DFT results

- delta-TaON: r2SCAN+rVV10 volume per atom 13 Å3/atom [lab value: TaON (P21/c): volume 10.76 Å³/atom (diffraction)]